HSE06 hybrid DFT gives a neutral Cr vacancy defect (Vac_Cr) (site 1 of 2) in ScAgCr2O8 (I-4m2) (36-atom host supercell, chemical potentials taken from the elemental phases) a defect formation energy of 8.7 eV.

PET-OMat-S (machine-learned potential) gives In-site Pb (Pb_In) (site 2 of 2) in Ti12AgIn3 (P4/mmm) (1/6 substitution) an energy of substitution of 0.4 eV.

PET-OMAD-S (machine-learned potential) gives the (11-20) surface of RbNbCl6 (R-3m) (9.6-Å-thick slab) a surface energy of 0.0 J/m^2.

HSE06 hybrid DFT gives LaSb (P4/mmm) (remark: doubtful: it includes the strain energy of another functional's geometry) an E_form of -1.2 eV per atom. As measured, LaSb (Fm-3m) has a formation enthalpy of -261.1 kJ/mol (300 K, direct-reaction isoperibol calorimetry).

PBEsol0 gives AcIrH6 (R-3m) a computed largest energy gap near the Fermi level of 4.588 eV and a computed electronic gap between occupied and empty levels of 4.588 eV.

DFT (PBEsol) predicts that Ti5ZnGa2 (I4/mmm) has an E_form of -0.3 eV per atom.

HSE06 hybrid DFT predicts that a neutral Al vacancy (site 1 of 5) in InAl5P4Sb2 (P3m1) (48-atom cell) has an average DOS within approximately ±0.4 eV of the Fermi level of 0.162 states/eV per atom.

r2SCAN meta-GGA predicts that W5Ir4Ni (P4/mmm) has a unit cell dimension a of 2.745 Å, a c lattice constant of 19.30 Å, a calculated density of 19.95 g/cm3, an average nearest-neighbour interatomic distance of 2.716 Å and a separation of the closest pair of atoms of 2.650 Å.

r2SCAN meta-GGA gives a neutral Au vacancy in HfPdAu2 (Pmmn) (32-atom cell) an average DOS within approximately ±0.4 eV of the Fermi level of 0.412 states/eV per atom.

HSE06 hybrid DFT gives Co substituting for Ge in hexagonal Mn3Ge (P63/mmc) (1 in 6) (remark: doubtful) a cell spin magnetic moment of 69.05 Bohr magnetons.

SG4 gives the (100) surface of Sr2Pd2Ga (Fdd2) (5.1 Å film) a workfunction of 2.7 eV.

HSE06 hybrid DFT predicts that Ga substituting for Sn (site 2 of 2) in MgSn4Se5 (C2/m) (1 in 12) has an average DOS within approximately ±0.4 eV of the Fermi level of 0.174 states/eV per atom.